Simulation summary

| compound | symmetry | case | experiment | method | theoretical band gap [eV] |
|---|---|---|---|---|---|
| ordered Sc$_{0.25}$Al$_{0.75}$N | #221 | 12 GPa | - | PW91 | 2.02 |
| Ta$_{2}$Zn$_{2}$O$_{7}$ | #12 | - | - | PBEsol | 3.30 |
| Al$_{2}$InN$_{3}$ | #156 | (0001) biaxial strain, ε = -4.5% | - | GW (G0W0@PBE) | 1.84 |
| NbAlAs$_{2}$Cl$_{2}$ | #10 | in the unit cell of AlNbAs$_{2}$Br$_{2}$ | - | r2SCAN+D3(BJ) | 0.00 |
| chalcopyrite zinc germanium arsenide | - | under biaxial strain of -1.5% in the (110) plane, other dimensions fixed | unstrained ZnGeAs2 (I-42d): band gap = 1.15 eV | HSE06@PBE | 1.11 |
| AlNO4 | I-4 | - | - | HSE06@PBE | 8.02 |
| AlGaO$_{3}$ | #155 | - | AlGaO3 (alloy, R-3c): band gap = 6.45 eV (film, XPS energy-loss onset) | HSE06@PBE | 5.84 |
| PdNi6Cu2Sn3 | P-3m1 | at 6 GPa | - | PBEsol | 0.00 |